Simulation summary

Q: What does GLLB-SC give for AgC4N3 (Ima2) (-0.8% (010) biaxial strain)?
A: The computed bandgap is 5.18 eV.

Task: estimate the AM05 result for Al2AgPd6 (Fmmm).
Answer: computed bandgap 0.00 eV

Q: What does GGA-PBEsol give for Ni2PdPtCr2 (P4/mmm) (remark: not the ground state; doubtful)?
A: The computed bandgap is 0.00 eV.

Task: estimate the SCAN0 result for chalcopyrite GaAgS2.
Answer: computed bandgap 3.15 eV
Measurements on GaAgS2 (I-42d) find a band gap of 2.73 eV (chalcopyrite, 300 K).

Task: estimate the r²SCAN0 result for Ag6Si2O7 (P2/c) (+1.5% uniaxial strain along [010]).
Answer: computed bandgap 2.43 eV

Q: What does HSE give for Ba4Co2AuZn (P-6m2)?
A: The computed bandgap is 0.00 eV.

Task: estimate the r²SCAN+D3(BJ) result for C2H4N2O2 (P2_1/c).
Answer: computed bandgap 3.87 eV

Q: What does AM05 give for ZnPt4Fe (P4/mmm) (biaxially strained by -4.5% in the (001) plane, cell otherwise fixed)?
A: The computed bandgap is 0.00 eV.

Task: estimate the evGW0@PBEsol result for Ba2GeSe2S2 (P21/m) (on the lattice of Ba2SiSe2S2).
Answer: computed bandgap 3.13 eV

Task: estimate the HSE result for Cu3SrGe4O12 (Im-3) (biaxially strained by +2% in the (001) plane, cell otherwise fixed).
Answer: computed bandgap 3.27 eV

Q: What does HLE16 give for delafossite AlAgO2 (R-3m) (uniaxial strain ∥ [11-20]: -1.5%)?
A: The computed bandgap is 2.31 eV.
Experimentally, unstrained AlAgO2 (R-3m) has an optical gap of 3.6 eV (powder, diffuse reflectance).

Q: What does SG4 give for SnPt3Te8 (P-3m1) (+2% biaxial strain in the (0001) plane, other dimensions held)?
A: The computed bandgap is 0.00 eV.

Task: estimate the HSEsol result for FeSbTe (P2_1/c).
Answer: computed bandgap 0.79 eV

Task: estimate the r²SCAN result for AlAgCo2 (P4/mmm) (fixed Co2CuAl cell).
Answer: computed bandgap 0.00 eV

Task: estimate the r²SCAN result for Hf2TaS5Te (P3m1) (+0.8% biaxial strain in the (0001) plane).
Answer: computed bandgap 0.00 eV

Task: estimate the M06 result for Al2SSe2 (I4_1md).
Answer: computed bandgap 4.21 eV

Task: estimate the HISS result for Sn2Si4C5Ge (Pmm2) (external pressure of 10 GPa).
Answer: computed bandgap 0.00 eV

Task: estimate the SOGGA result for Sn7Ge7Si2 (P3m1) (-1% (10-10) biaxial strain).
Answer: computed bandgap 0.00 eV

Task: estimate the GGA-PBEsol result for PbGe3C2 (P3m1) (-0.75% (11-20) biaxial strain).
Answer: computed bandgap 0.00 eV

Q: What does vdW-DF-C09 give for Sn2NaYS4 (P2/m)?
A: The computed bandgap is 0.77 eV.

Task: estimate the PBEsol+D3(BJ) result for MgB4 (Pnma) (+2.4% (001) biaxial strain).
Answer: computed bandgap 0.21 eV

Task: estimate the optB88-vdW result for monoclinic benzene (C6H6) (P2_1/c).
Answer: computed bandgap 4.36 eV

Task: estimate the HSE result for Ni2RhMo7 (P3m1) (fixed Ru7RhNi2 cell).
Answer: computed bandgap 0.00 eV

Q: What does GGA-PBEsol give for Y6P3As2Bi (C2/m)?
A: The computed bandgap is 0.00 eV.